First-principles data

Within DFT-r2SCAN, EuAlBO4 (space group I-4) is found to have a volume of 12.1 Å³/atom. Cr2AsO6 (space group P42/mnm) was studied in DFT-PBE, where its largest atomic moment equals 1.96 μB, its magnetisation equals 0.00 T, its size of the spin polarisation at Fermi level equals 0.0 % and its lead of parallel spins over the best other order equals -19 meV per magnetic atom. TmOBr (space group P4/nmm) was studied in DFT-HSE06 (remark: 4f levels left out), where its calculated band gap equals 5.72 eV. Within r2SCAN+D4, MoTe2 (space group P3m1) is found to have an energy of formation of -0.23 eV/atom. Experiment gives MoTe2 (P21/m) a formation enthalpy of -84 kJ/mol (powder, 298.15 K, quoted from O'Hare and Hope). Sr2PdO3 (space group Immm) (start: HSE06) was studied in G₀W₀@HSE06 with spin-orbit coupling, where its calculated band gap equals 2.85 eV. Within DFT-r2SCAN, Hg2AsF6 (space group P21/c) is found to have a volume of 17.1 Å³/atom. Within DFT-r2SCAN, EuCuBi (space group P63/mmc) is found to have a density of 8.95 g/cm³, an energy above competing phases of 44 meV/atom, a cohesive energy of 3.41 eV/atom and a states at Fermi level of 0.15 per eV per atom. Zr2NBr2 (space group R-3m) was studied in r2SCAN+rVV10, where its energy of formation equals -1.70 eV/atom. GdCo4ZnSi3 (space group P4/mmm) was studied in DFT-r2SCAN, where its net moment equals 0.00 μB/atom. Within r2SCAN+U, VO(AsO4) (space group P4/n) is found to have a calculated band gap of 2.48 eV. Within DFT-r2SCAN, Na7Cu4P4 (space group Pm) is found to have a net moment of 0.00 μB/atom. Within r2SCAN+rVV10, BNI (space group Aem2) is found to have an energy of formation of -0.92 eV/atom.